{"compound": "Ga3In2P3As2", "space_group": "No. 8", "system": "point defect Mg(Ga) (site 2 of 3), 1 in 9", "method": "r2SCAN+D3(BJ)", "theoretical max. energy gap near EF [eV]": 0.791, "theoretical energy gap between occupied and unoccupied states [eV]": 0.000}
{"compound": "Pd4Zr3Sb4", "space_group": "No. 121", "system": "point defect V(Zr)^{0} (site 1 of 2), 33-atom cell", "method": "HSE06", "theoretical max. energy gap near EF [eV]": 0.338, "theoretical energy gap between occupied and unoccupied states [eV]": 0.000}
{"compound": "InSc2Y3N6", "space_group": "No. 8", "system": "point defect Ti(Y) (site 2 of 3), 1 in 6", "method": "HSE06", "theoretical max. energy gap near EF [eV]": 1.401, "theoretical energy gap between occupied and unoccupied states [eV]": 0.000}
{"compound": "ZnRbI3", "space_group": "No. 12", "system": "point defect I(i)^{0}, 30-atom cell", "method": "HSE06", "theoretical max. energy gap near EF [eV]": 2.268, "theoretical energy gap between occupied and unoccupied states [eV]": 1.361, "total magnetic moment per cell [μB]": 1, "largest local magnetic moment (spin contribution) [μB]": 0.540}
{"compound": "Ga2InP3", "space_group": "No. 6", "method": "HSE06", "theoretical max. energy gap near EF [eV]": 1.955, "theoretical energy gap between occupied and unoccupied states [eV]": 1.955}
{"compound": "wolframite-type ScNbO4", "space_group": "P2/c", "system": "Ga substituting for Nb, 1 in 4", "method": "r2SCAN", "theoretical max. energy gap near EF [eV]": 2.876, "theoretical energy gap between occupied and unoccupied states [eV]": 0.511, "expt.": "undoped ScNbO4 (monoclinic wolframite-type, P2/c): band gap = 4.8 eV (powder, UV-vis diffuse reflectance)"}
{"compound": "rocksalt InN", "space_group": "No. 225", "system": "point defect Co(In), 1 in 16", "method": "B1WC", "theoretical max. energy gap near EF [eV]": 1.087, "theoretical energy gap between occupied and unoccupied states [eV]": 1.087, "expt.": "InN (phase not stated): band gap = 0.7 eV (298 K, low doping, approximate)"}
{"compound": "Ag2K2GeS4", "space_group": "No. 70", "system": "point defect Ba(K), 1 in 8", "method": "HSE06", "theoretical max. energy gap near EF [eV]": 2.025, "theoretical energy gap between occupied and unoccupied states [eV]": 0.000}
{"compound": "Zn3CdS3Se", "space_group": "No. 38", "system": "point defect Zn(Cd)^{0}, 32-atom cell", "method": "LDA", "theoretical max. energy gap near EF [eV]": 1.173, "theoretical energy gap between occupied and unoccupied states [eV]": 1.173}
{"compound": "BiYCl6", "space_group": "No. 5", "system": "point defect S(Cl) (site 2 of 3), 1 in 24", "method": "DD-r2SCANH", "remark": "doubtful", "theoretical max. energy gap near EF [eV]": 3.495}
{"compound": "hexagonal WO3", "space_group": "No. 191", "method": "DD-RSH-CAM", "theoretical max. energy gap near EF [eV]": 2.232, "theoretical energy gap between occupied and unoccupied states [eV]": 2.232, "expt.": "WO3 (P6/mmm): band gap = 2.81 eV (nanostructure, UV-vis diffuse reflectance)"}
{"compound": "MoW3S2Te6", "space_group": "No. 25", "system": "point defect V(S)^{0}, 24-atom cell", "method": "HSE06", "theoretical max. energy gap near EF [eV]": 0.234, "theoretical energy gap between occupied and unoccupied states [eV]": 0.234}
{"compound": "Cu3Ga3Se2Te4", "space_group": "C2", "method": "HISS", "theoretical max. energy gap near EF [eV]": 1.778, "theoretical energy gap between occupied and unoccupied states [eV]": 1.778}
{"compound": "AlGa2InP4", "space_group": "No. 1", "method": "HSE06", "theoretical max. energy gap near EF [eV]": 2.026, "theoretical energy gap between occupied and unoccupied states [eV]": 2.026}
{"compound": "Zn6S3Se2Te", "space_group": "No. 156", "system": "point defect O(i)^{0}, 36-atom cell", "method": "B1WC", "theoretical max. energy gap near EF [eV]": 1.488, "theoretical energy gap between occupied and unoccupied states [eV]": 1.488}
{"compound": "ilmenite-type TiZnO3", "space_group": "No. 148", "system": "point defect Cd(Zn), 25% Cd", "method": "HSE06", "theoretical max. energy gap near EF [eV]": 4.810, "theoretical energy gap between occupied and unoccupied states [eV]": 4.810, "expt.": "undoped TiZnO3 (R-3): band gap = 3.06 eV"}